Simulation summary

PBEsol predicts that Sr2CaF6 (#71) has an atomic volume of 15.0 Å³ per atom.
PBE predicts that CoAgAlAs (#6) (-0.75% biaxial strain in the (001) plane) has an atomic volume of 15.5 Å³ per atom.
non-SCC DFTB (tight binding) predicts that orthorhombic tridymite (SiO2) (#20) (+2% biaxial strain in the (001) plane) has an atomic volume of 14.5 Å³ per atom. In experiments on unstrained SiO2 (C2221), the volume is 15.08 Å³/atom (diffraction).
PET-MAD-S 1.6 (machine-learned potential) gives Mo2Co2NiSi4 (P3m1) (+3% biaxial strain in the (0001) plane) an atomic volume of 14.1 Å³ per atom.
SCAN gives B2AsSb (P-4m2) an atomic volume of 15.7 Å³ per atom.
PBEsol predicts that RbCuMnS2 (#119) has an atomic volume of 20.2 Å³ per atom.
PBEsol gives CsCu2Cl3 (#63) (-0.8% biaxial strain in the (001) plane) an atomic volume of 25.3 Å³ per atom. As measured, unstrained CsCu2Cl3 (Cmcm) has a volume of 26.32 Å³/atom (diffraction).
PET-OMAD-S (machine-learned potential) gives BaInP (I41md) (at 4.5 GPa) an atomic volume of 26.3 Å³ per atom.